bcc tantalum; PBEsol; volume 17.6 Å³/atom [measured: volume 18.01 Å³/atom (diffraction)]
triclinic AlPOTe$_3$ (No. 1); PBEsol (remark: doubtful); static dielectric constant 20.8
tetragonal Hf$_3$Cu$_2$ (No. 139), at 4 GPa; MACE-MPA-0 (machine-learned potential); volume 17.5 Å³/atom
In4Ge2TeS (I-4); r²SCAN; volume 30.2 Å³/atom
tetragonal HfPt$_5$Al (No. 123); PBEsol (remark: without LO-TO splitting); highest zone-center phonon 377 cm-1
monoclinic K$_2$Cd$_2$OSe$_2$ (No. 12), -3% (010) biaxial strain; MS-PBEl; volume 25.8 Å³/atom
cubic Na$_2$PdH$_6$ (No. 225), +1% uniaxial deformation along [001]; HSE06; calculated smallest direct gap 4.655 eV
tetragonal Hf$_2$ZrAg (No. 123); PBEsol; lowest optical phonon at the zone centre (negative if imaginary) 85.62 cm⁻¹; resistivity from phonons at 300 K (in the basal plane) 29.59 μΩ cm; resistivity from phonons at 300 K (along c) 45.90 μΩ cm; electron-phonon coupling constant λ 0.365; electrons' mean free path at 300 K 5.439 nm
tetragonal MgPd$_2$Cu (No. 123); HSE12s; calculated band gap 0.00 eV
orthorhombic InSnF$_5$ (No. 71); r²SCAN; volume 20.5 Å³/atom
SrO2 (Cmcm), +2.25% uniaxial strain along [001], other dimensions held; evGW@r2SCAN; calculated smallest direct gap 6.840 eV
orthorhombic TaV$_2$Ge$_6$ (No. 21); r2SCAN+SOC; volume 15.0 Å³/atom
Mg2Zn3Se4Te (R3m); PET-MAD-S 1.6 (machine-learned potential) (remark: without LO-TO splitting); highest zone-center phonon 332 cm-1
orthorhombic TaPd$_2$ (No. 71), -1.5% (100) biaxial strain; HSE06; volume 15.4 Å³/atom [measured: unstrained TaPd2 (Immm): volume 15.36 Å³/atom (diffraction)]
orthorhombic Sc$_3$GaN$_4$ (No. 59), at the lattice parameters of Sc$_3$InN$_4$; r2SCANh; calculated smallest direct gap 1.538 eV
tetragonal PbGe$_9$ (No. 119); MACE-MPA-0 (machine-learned potential); volume 25.0 Å³/atom
ScZrN (P-6m2), -0.75% biaxial strain in the (11-20) plane; PET-MAD-S 1.6 (machine-learned potential); lowest optical phonon at the zone centre (negative if imaginary) 70.21 cm⁻¹
Ti3MoRu2 (P4/mmm); LDA (remark: doubtful: it includes the strain energy of another functional's geometry); formation energy -0.53 eV/atom
triclinic ScZn$_2$SbSO$_5$ (No. 1); r2SCAN+rVV10; electron effective mass 0.32 m_e
tetragonal InGaAsSb (No. 115); SOGGA11-X; calculated band gap 1.64 eV
tetragonal SrCaSF$_2$ (No. 107), 1/1 SL; PBEsol; static dielectric constant 15.7
rhombohedral silicon phosphide (No. 166), at 4.5 GPa; PBEsol+D3(BJ); volume 17.4 Å³/atom [measured: SiP (Cmc21) at ambient pressure: volume 20.64 Å³/atom (293 K, diffraction)]
CdMn2SnO6 (R3); HSE06; formation energy -1.61 eV/atom
tetragonal Cu$_3$BiTe$_4$ (No. 139); PET-OMat-S (machine-learned potential); shear modulus (Hill average) 21.48 GPa; Young's modulus (Hill average) 57.73 GPa; elastic constant C11 116.3 GPa; elastic constant C12 25.68 GPa; elastic constant C13 30.98 GPa; elastic constant C33 152.6 GPa